rhombohedral ordered Rb0.8K0.2H in R-3m, #166, -1% biaxial strain in the (0001) plane / LDA / volume per atom 23 Å^3/atom
monoclinic Bi1 S1 Sb1 Te2 in P2/m, #10 / r2SCAN+D3(BJ) / volume per atom 31 Å^3/atom
chalcopyrite copper indium sulfide, -2% biaxial strain in the (100) plane / r²SCAN / volume per atom 21 Å^3/atom; vs experiment: unstrained CuInS2 (I-42d): volume = 21.04 Å³/atom (diffraction)
tetragonal ordered Al3Mo0.5W0.5Co2 in I4/mmm, #139 / PET-OMat-S (machine-learned potential) / volume per atom 13 Å^3/atom
triclinic ordered Hg0.5Zn0.5Se0.375S0.625 in P1, #1 / HSE / volume per atom 24 Å^3/atom
monoclinic silica in C2, #5 / MACE-MPA-0 (machine-learned potential) / volume per atom 16 Å^3/atom; vs experiment: SiO2 (P3221): volume = 12.58 Å³/atom (298 K, diffraction)
triclinic ordered ZnTe0.5S0.5 in P1, #1 / HSE06+D3(BJ) / volume per atom 23 Å^3/atom
orthorhombic Al1 In3 N1 Sb3 in Amm2, #38 / HSE / volume per atom 28 Å^3/atom
monoclinic Cr1 V1 in C2/c, #15 / MACE-MPA-0 (machine-learned potential) / volume per atom 12 Å^3/atom
monoclinic Fe1 Ni2 Pt2 in C2/m, #12 / r²SCAN / volume per atom 13 Å^3/atom
monoclinic Ag2 Ge1 S1 Se3 Zn1 in Cm, #8 / HSE / volume per atom 24 Å^3/atom
phi-AgIn2 in I4/mcm / GGA-PBEsol / volume per atom 22 Å^3/atom; vs experiment: volume = 22.17 Å³/atom (diffraction)
cubic Cr3 V1 in Fm-3m, #225 / r²SCAN / volume per atom 12 Å^3/atom
orthorhombic Ni1 Ru1 Y2 Zn1 in Imm2, #44 / GGA-PBEsol / volume per atom 19 Å^3/atom
Heusler ScCu2Ga / PET-OMAD-S (machine-learned potential) / volume per atom 14 Å^3/atom; vs experiment: volume = 14.59 Å³/atom (diffraction)
triclinic ordered NbOI0.5Br1.5 in P1, #1 / CHGNet 0.3.0+D3(BJ) (machine-learned potential) / volume per atom 23 Å^3/atom
rock-salt MgSe in Fm-3m / WC / volume per atom 20 Å^3/atom
GaAs in P63/mmc / PET-OMAD-S (machine-learned potential) / volume per atom 19 Å^3/atom; vs experiment: GaAs (F-43m): volume = 22.59 Å³/atom (diffraction)
SrAl2S4 in I422, -1.6% biaxial strain in the (110) plane / r2SCAN+D3(BJ) / volume per atom 23 Å^3/atom
tetragonal As2 Cr1 Cu3 in P-4m2, #115 / GGA-PBEsol / volume per atom 14 Å^3/atom
GaAl5NAs5 in P3m1 / GFN1-xTB (tight binding) / volume per atom 20 Å^3/atom
4H-zinc sulfide, at 2.5 GPa / optPBE-vdW / volume per atom 20 Å^3/atom; vs experiment: ZnS (4-layer polytype, P63mc) at ambient pressure: volume = 19.81 Å³/atom (diffraction)
thortveitite-type yttrium disilicate, -0.75% biaxial strain in the (100) plane / r²SCAN / volume per atom 13 Å^3/atom; vs experiment: unstrained Y2Si2O7 (C2/m): volume = 12.91 Å³/atom (100 K, diffraction)
tetragonal La2 Mn1 O4 in I4/mmm, #139, at 16 GPa / HSE12 / volume per atom 13 Å^3/atom